crystal; symmetry; case; method; remark; result; measured
monoclinic AsSe5Tb5; C2/m; (101) surface; DFT-r2SCAN; -; surface energy γ 0.61 J/m2; -
orthorhombic Cu4Ge4Tm3; Immm; -; DFT-r2SCAN; 4f moments left out; net magnetization 0.00 μB/atom; -
orthorhombic NNiSr; Pnma; -; DFT-r2SCAN; the magnetic order is undecided; net magnetization 0.11 μB/atom; -
triclinic ordered Cd0.5Zn1.5AuGaS4; P1; -; DFT-r2SCAN; -; "elastic shear modulus 23 GPa; Young's modulus 62 GPa"; -
LaSc2S4; Pnma; -; r²SCAN, from the optical spectrum; -; Drude plasma frequency 2.04 eV; -
rhombohedral Cu3NbSTe3; R3m; -; DFT-r2SCAN; -; κ_L along the highest-κ direction at room temperature (r2SCAN, BTE) 5.51 W/(m·K); -
rhombohedral Cr3Mg2S8Sc; R-3m; -; r²SCAN+rVV10; -; formation energy from the elements -1.44 eV per atom; -
hexagonal Ni3Zn4; P63/m; -; DFT-r2SCAN; -; K_0 151 GPa; -
TlAsF6; R-3; (11-20) surface; r²SCAN+rVV10; -; surface energy γ 0.20 J/m2; -
rhombohedral Ca3MoO6; R-3; -; DFT-HSE06; -; computed smallest direct gap 4.02 eV; -
monoclinic As2W; C2/m; -; DFT-r2SCAN; -; atomic volume 17.0 Å³/atom; -
monoclinic MgP4; P21/c; -; DFT-r2SCAN; -; atomic volume 19.7 Å³/atom; volume 19.46 Å³/atom (diffraction)
tetragonal Ca2NiO4; I4/mmm; -; DFT-r2SCAN; the magnetic order is undecided; net magnetization 0.01 μB/atom; -
monoclinic InNaO6Si2; C2/c; -; Boltzmann equation in r²SCAN; -; "off-diagonal share of the lattice thermal conductivity at room temperature from r2SCAN Boltzmann transport 10.79 %; κ_ph anisotropy ratio (max/min, 300 K, r2SCAN-BTE) 1.97; lowest directional κ_L at room temperature (r2SCAN) 3.29 W/(m·K); mean relative spectral width of the phonon modes at room temperature from Boltzmann transport theory at the r²SCAN level 2.47 %; r2SCAN BTE lattice thermal conductivity at room temperature, averaged over x, y and z 4.50 W/(m·K)"; -
orthorhombic AsBiCa2O6; Cmc21; -; DFT-r2SCAN; -; formation energy from the elements -2.31 eV per atom; -
tetragonal Bi2O2Se; I4/mmm; -; Boltzmann equation in r²SCAN; -; mean relative spectral width of the phonon modes at room temperature from Boltzmann transport theory at the r²SCAN level 9.45 %; -
BaMgO2; P3121; -; an optimally tuned hybrid (PBE-based); -; "tuned short-range exact-exchange mixing parameter 27.9 %; spread Ω of the Wannier function used in the optimal tuning 1.56 Å²"; -
orthorhombic NY3Zn; Pnma; -; DFT-r2SCAN; -; atomic volume 21.3 Å³/atom; -
α-Cr; -; spin-unpolarized; DFT-r2SCAN; -; formation energy from the elements 0.26 eV per atom; -
triclinic CaNbO4; P-1; -; DFT-HSE06; -; static ε_r 10.7; -
rhombohedral Ho3O6Sc; R-3; -; r²SCAN+rVV10; -; K_0 168 GPa; -
rhombohedral CHf2N; R-3m; -; Meep, on r²SCAN; -; "extinction ratio of the wire-grid polariser at a wavelength of 365 nm 13.9 dB; pass-axis transmittance of the wire grid at 365 nm 72 %"; -
orthorhombic Ga2Ni3Sr; Cmmm; spin-orbit: if heavy; phonons alone in r²SCAN, at 300 K; -; "phonon-limited electrical resistivity at room temperature 22.31 μΩ·cm; conduction-electron mean free path at room temperature calculated with r2SCAN plus any correction for spin-orbit interaction 5.8 nm"; -
bunsenite (NiO); -; start: r²SCAN; spin-polarised G0W0@r²SCAN (with r²SCAN+U's spin-orbit coupling added); -; "r2SCAN+G0W0 band gap with SOC 3.65 eV; CBM exchange splitting Δ_ex (G₀W₀/r²SCAN + SOC) 0.00 eV; onset of unoccupied d states measured from the conduction band bottom (G0W0+SOC, r2SCAN starting point) 0.23 eV"; -
rhombohedral O12WY6; R-3; temperature: 300, mass of: W, mass: 88.9; Boltzmann equation in the hybrid HSE06, with W's mass set to 88.9; -; "average lattice thermal conductivity at room temperature from the Boltzmann transport equation (HSE06, mass of one element changed) 4.01 W/(m·K); largest eigenvalue of the κ_l tensor at room temperature (Peierls–Boltzmann equation, HSE06, mass of one species rescaled) 4.76 W/(m·K); lattice thermal conductivity along the least conductive direction at room temperature (BTE, HSE06, atomic mass of one element changed) 3.63 W/(m·K); κ_L,max/κ_L,min at room temperature (HSE06 phonon BTE, mass of one element altered) 1.31; mean lattice thermal conductivity κ_l at room temperature from HSE06 Boltzmann transport, with all elements monoisotopic and one assigned a different mass 4.01 W/(m·K); average phonon linewidth-to-frequency ratio at room temperature from the HSE06 Boltzmann transport equation with the mass of one element altered 2.60 %"; -
CaRhAs2; Pnma; -; r²SCAN+rVV10; -; formation energy from the elements -0.90 eV per atom; -
trigonal Ag2CrO2; P-3m1; -; r²SCAN+U; -; "elastic shear modulus 42 GPa; Young's modulus 114 GPa"; -
tetragonal Al2GeS; I-42d; -; DFT-HSE06; -; formation energy from the elements -0.48 eV per atom; -
Y2Ru3Ge5; Ibam; -; DFT-r2SCAN; -; atomic volume 17.5 Å³/atom; -
monoclinic CoGe2Sc2; C2/m; -; DFT-r2SCAN; -; K_0 111 GPa; -
monoclinic CaF4Mg; C2/c; -; Boltzmann equation in r²SCAN; -; "off-diagonal share of the lattice thermal conductivity at room temperature from r2SCAN Boltzmann transport 15.73 %; κ_ph anisotropy ratio (max/min, 300 K, r2SCAN-BTE) 1.40; worst-direction phonon thermal conductivity k_ph at room temperature (Boltzmann transport, r2SCAN) 3.52 W/(m·K); mean relative spectral width of the phonon modes at room temperature from Boltzmann transport theory at the r²SCAN level 3.13 %; isotropic average of the lattice thermal conductivity at room temperature at the r2SCAN level 4.28 W/(m·K)"; -
trigonal Li2MnO8Ti3; P31c; -; r²SCAN+U; -; computed band gap 1.75 eV; -